| crystal | symmetry | system | measured | method | remark | result |
|---|---|---|---|---|---|---|
| MgCdZnTe3 | P63mc | (10-10) surface, 7.7 Å film | - | PET-OMAD-S (machine-learned potential) | - | specific surface energy 0.2 J m⁻² |
| orthorhombic intermetallic Ti2GaAl | Pmmm, no. 47 | - | - | DFT (r2SCAN) | - | B0 125 GPa |
| hexagonal GeSb4Te7 | - | - | a = 4.21, c = 23.65 Å (hexagonal) | rev-vdW-DF2 | - | lattice constant a 4.304 angstrom; length of lattice vector c 23.65 angstrom |
| skippenite (Bi2Se2Te) | R-3m, no. 166 | - | volume = 29.43 Å³/atom (diffraction) | PET-MAD-S 1.6+D3(BJ) (machine-learned potential) | - | average volume per atom 31 Å3/atom |
| trigonal HfPt2SeTe5 | P3m1, no. 156 | Bi_Te (site 4 of 5), 1 in 20 | - | PBE+D3(BJ) | - | ΔE_sub 0.1 eV |
| Sn3Si | P-4m2 | - | - | DFT (r2SCAN) | - | DOS near EF (about ±0.4 eV) 0.044 states/eV per atom |
| trigonal NiZnInSb (nickel zinc indium antimonide) | P3m1, no. 156 | (11-20)-oriented surface, 8.5 Å film | - | DFT-LDA | - | DOS near EF (about ±0.2 eV) 0.631 states/eV per atom |
| SnSiGe2 | Pm | - | - | DFT (r2SCAN) | - | lattice constant a 7.154 angstrom; cell parameter along the b axis 4.129 angstrom; length of lattice vector c 10.12 angstrom; conventional-cell β 90.11 ° |
| trigonal Ge3Si2C | P3m1, no. 156 | Al_Ge (next to 3 Ge and 1 Si), 1 in 12 | - | GFN1-xTB (tight binding) | - | DOS near EF (about ±0.4 eV) 0.170 states/eV per atom |
| orthorhombic TaNbP2 (tantalum niobium phosphide) | Imm2, no. 44 | (100)-oriented surface, 8.3 Å film | - | DFT (r2SCAN) | - | specific surface energy 2.9 J m⁻² |
| rhombohedral HfSiC2(11-20) slab | R3m, no. 160 | 9.9 Å film | - | HSE06@PBE | - | valence band maximum below the vacuum level 4.1 eV |
| rhombohedral Ga13C2 (gallium carbide) | R-3m, no. 166 | (0001)-oriented surface, 11.9 Å film | - | PBE+D3(BJ) | doubtful | workfunction 3.7 eV |
| hexagonal Ti5Si3 (titanium silicide) | P6_3/mcm, no. 193 | Ge_Si, 16.7% Ge | - | PW91 | - | DOS near EF (about ±0.4 eV) 0.724 states/eV per atom |
| ZrTiO4 | Pmn21 | - | ZrTiO4 (orthorhombic, Pbcn): density = 5.06 g/cm³ | DFT (PBEsol) | - | lattice constant a 3.894 angstrom; cell parameter along the b axis 6.240 angstrom; length of lattice vector c 9.273 angstrom; ρ_calc 2.994 g/cm3; mean nearest-neighbour distance 1.884 angstrom; separation of the closest pair of atoms 1.791 angstrom |
| Al | - | neutral Vac_Al, 36-atom cell, from the pure elements | Al (Fm-3m): vacancy formation energy = 15.2 kcal/mol, or 0.659 eV | DFT (PBEsol) | doubtful | formation energy E_f 0.7 eV |
| cubic Cs2AgSbCl6 | - | - | - | HSE06@PBE | - | computed electronic band gap 2.2 eV |
| LaNiSi | I41md | - | - | DFT (r2SCAN) | - | DOS near EF (about ±0.4 eV) 0.729 states/eV per atom |
| Cd3ZnS4 | P3m1 | under -2.4% of biaxial strain in the (0001) plane (on the ordered crystal's own axes) | - | DFT-LDA | - | computed largest energy gap near the Fermi level 0.999 eV; computed occupied-unoccupied gap 0.999 eV |
| orthorhombic SnSi3 (tin silicide) | Fmm2, no. 42 | (010)-oriented surface, 9.7 Å film, hydrogen-capped | - | DFT (PBE) | - | valence band maximum below the vacuum level 4.5 eV |
| Cu2O | Pn-3m | (111) surface, 7.4 Å film | ionisation energy = 5.78 eV ((111) face, 90 K, 6 eV laser photoemission) | vdW-DF2 | - | valence band maximum below the vacuum level 5.3 eV |
| rhombohedral BiSbSeTe2 | R3m, no. 160 | - | - | DFT-LDA | doubtful: it includes the strain energy of another functional's geometry | formation energy from the elements -0.2 eV/atom |
| Li3Zn | Fm-3m | - | - | PBE+D3(BJ) | - | DOS near EF (about ±0.4 eV) 0.429 states/eV per atom |
| monoclinic PtP2SnSe6 | C2, no. 5 | - | - | HSE06@PBE | - | computed direct band gap 1.312 eV |
| monoclinic K4AgAuP2 (potassium silver gold phosphide) | C2/m, no. 12 | - | - | PBE+D3(BJ) | - | CBM effective mass 0.30 m_e |
| Al5NP4 | Imm2 | (100) surface, 3.7 Å film | - | PET-OMat-S+D3(BJ) (machine-learned potential) | - | specific surface energy 0.9 J m⁻² |
| trigonal InGa3SeS3 | P3m1, no. 156 | I_Se, 1 in 4 | - | r²SCAN+D4 | - | maximum local spin moment 0.087 μ_B |
| monoclinic intermetallic TaNbAl6 | C2/m, no. 12 | - | - | DFT (PBEsol) | - | lattice constant a 9.353 angstrom; cell parameter along the b axis 3.826 angstrom; length of lattice vector c 7.655 angstrom |
| orthorhombic Mg4GeSiO8 | Ima2, no. 46 | Cu_Mg (site 1 of 4), 1 in 8 | - | DFT (PBE) | - | computed largest energy gap near the Fermi level 1.785 eV; computed occupied-unoccupied gap 0.213 eV |
| tetragonal Cd2SSe | P-4m2, no. 115 | neutral Se_Cd, 32-atom cell, from the pure elements | - | r²SCAN+rVV10 | - | formation energy E_f 3.2 eV |
| η-AuSn4(010) slab | Ccce, no. 68 | 11.8 Å film | - | optB88-vdW | doubtful: it includes the strain energy of another functional's geometry | specific surface energy 0.5 J m⁻² |
| tetragonal WSi2 | I4/mmm | under -0.5% of biaxial strain in the (001) plane | - | PW91 | - | DOS near EF (about ±0.4 eV) 0.131 states/eV per atom |
| hexagonal KMo2AgC2 (potassium molybdenum silver carbide) | P-6m2, no. 187 | (11-20)-oriented surface, 6.2 Å film | - | PET-OMat-S (machine-learned potential) | - | specific surface energy 1.0 J m⁻² |